{"formula": "ZrVAg intermetallic", "sg": "P4/nmm", "xc": "HISS+SOC", "mean atomic volume [Å³ per atom]": 18}
{"formula": "Be₂SrPAs", "sg": "I4mm", "xc": "DFT-PBEsol", "mean atomic volume [Å³ per atom]": 17}
{"formula": "Nb₂WMo₉ intermetallic", "sg": "Immm", "xc": "DFT-PBEsol", "mean atomic volume [Å³ per atom]": 16}
{"formula": "CrB-type TaB", "xc": "DFT-r2SCAN", "mean atomic volume [Å³ per atom]": 11, "observed": "volume 11.21 Å³/atom (diffraction)"}
{"formula": "ZnMgSSe", "sg": "Pmm2", "xc": "DFT-r2SCAN", "mean atomic volume [Å³ per atom]": 23}
{"formula": "NaK3ZrSe4", "sg": "P-43m", "xc": "DFT-PBEsol", "mean atomic volume [Å³ per atom]": 49}
{"formula": "3R-AlCuO₂", "case": "-1% axial strain in the [0001] direction", "xc": "AM05", "mean atomic volume [Å³ per atom]": 10, "observed": "unstrained AlCuO2 (R-3m): volume 10.04 Å³/atom (diffraction)"}
{"formula": "Cs2NaZnF6", "sg": "Fm-3m", "xc": "DFT-HSE06", "mean atomic volume [Å³ per atom]": 17}
{"formula": "LuTi₂Al₄ intermetallic", "sg": "I4/mmm", "xc": "DFT-PBEsol", "mean atomic volume [Å³ per atom]": 18}
{"formula": "CdZn₄S₃Se₂", "sg": "I4mm", "xc": "DFT-r2SCAN", "mean atomic volume [Å³ per atom]": 19}
{"formula": "CoPb2I6", "sg": "C2/m", "xc": "DFT (LDA)", "mean atomic volume [Å³ per atom]": 36}
{"formula": "CdK₂GeSe₄", "sg": "I-42m", "xc": "PET-OMat-S (machine-learned potential)", "mean atomic volume [Å³ per atom]": 29}
{"formula": "CdZnSe2", "sg": "P-4m2", "xc": "DFT-PBEsol", "mean atomic volume [Å³ per atom]": 25}
{"formula": "CsK2As", "sg": "Fm-3m", "xc": "SCAN", "mean atomic volume [Å³ per atom]": 35}
{"formula": "PdAgO2", "sg": "P63/mmc", "xc": "DFT-r2SCAN", "mean atomic volume [Å³ per atom]": 13}
{"formula": "SnGe3S2Se2", "sg": "R3m", "case": "-1% biaxial strain in the (0001) plane", "xc": "DFT (LDA)", "mean atomic volume [Å³ per atom]": 21}